First-principles data

Experiment gives MgTe (P63mc) a formation enthalpy of -208 kJ/mol (powder, tabulated experimental enthalpy). PET-OMAD-S+D3(BJ) (machine-learned potential) gives rocksalt magnesium telluride a formation enthalpy of -0.84 eV atom⁻¹.
GGA-PBEsol gives In6AsSb5 (P3m1) a formation enthalpy of -0.08 eV atom⁻¹.
HSE06 gives lanthanum orthoantimonate (I41/a) a formation enthalpy of -2.43 eV atom⁻¹.
OFR2 predicts that V2NiPt2Pd (Pmm2) has a formation enthalpy of -0.44 eV atom⁻¹.
GGA-PBEsol gives YNaSTe (R3m) a formation enthalpy of -1.53 eV atom⁻¹.
GGA-PBEsol predicts that YScSeS (Pm) has a formation enthalpy of -1.92 eV atom⁻¹.
LDA gives MnCo2In (Fm-3m) a formation enthalpy of 0.10 eV atom⁻¹.
GGA-PBEsol gives LaLu3O4F4 (Imm2) a formation enthalpy of -3.51 eV atom⁻¹.
SevenNet-l3i5 (machine-learned potential) predicts that TaGaF6 (Fm-3m) has a formation enthalpy of -2.94 eV atom⁻¹.
PET-OMat-S (machine-learned potential) predicts that PtAl7 (Fmmm) has a formation enthalpy of -0.23 eV atom⁻¹.
BEEF-vdW predicts that CaMgScWO6 (Cm) has a formation enthalpy of -2.76 eV atom⁻¹.
Experimentally, Ag2CdSnS4 (phase not stated) has a formation enthalpy of -383.3 kJ/mol (298 K). TM predicts that stannite Ag2CdSnS4 has a formation enthalpy of -0.32 eV atom⁻¹.
GGA-PBEsol gives AgPdAl2 (Fm-3m) a formation enthalpy of -0.48 eV atom⁻¹.
GGA-PBEsol gives C3Si4Ge7 (R3m) a formation enthalpy of 0.46 eV atom⁻¹.
r²SCAN gives Ta8Ga (I4/mmm) a formation enthalpy of -0.06 eV atom⁻¹.
PET-MAD-S 1.6 (machine-learned potential) predicts that SrTiPt2Ga (I-4m2) has a formation enthalpy of -0.94 eV atom⁻¹.
GGA-PBEsol predicts that ZrAuIn (Cmcm) has a formation enthalpy of -0.46 eV atom⁻¹.
AM05 predicts that Ag2ZnSiTe4 (I-4) (remark: doubtful: it includes the strain energy of another functional's geometry) has a formation enthalpy of -0.15 eV atom⁻¹.
In experiments on LaNi4Al (P6/mmm), the formation enthalpy is -246.8 kJ/mol (298 K). GGA-PBEsol gives LaNi4Al (Cmmm) a formation enthalpy of -0.45 eV atom⁻¹.
r²SCAN predicts that Ca4Au4BiSb3 (P-43m) has a formation enthalpy of -0.89 eV atom⁻¹.
When CuWO4 (P-1) is measured, the formation enthalpy is -1105 kJ/mol (298 K). HSE06 predicts that monoclinic wolframite-type cupric tungstate (remark: not the ground state) has a formation enthalpy of -1.64 eV atom⁻¹.
LDA predicts that α-silver gallate has a formation enthalpy of -1.51 eV atom⁻¹.
PBEsol+D3(BJ) gives Cs2HgPbCl6 (Fm-3m) (remark: doubtful: it includes the strain energy of another functional's geometry) a formation enthalpy of -1.66 eV atom⁻¹.
HSE06 predicts that Cs2SnGeF2Br4 (Pm) has a formation enthalpy of -1.70 eV atom⁻¹.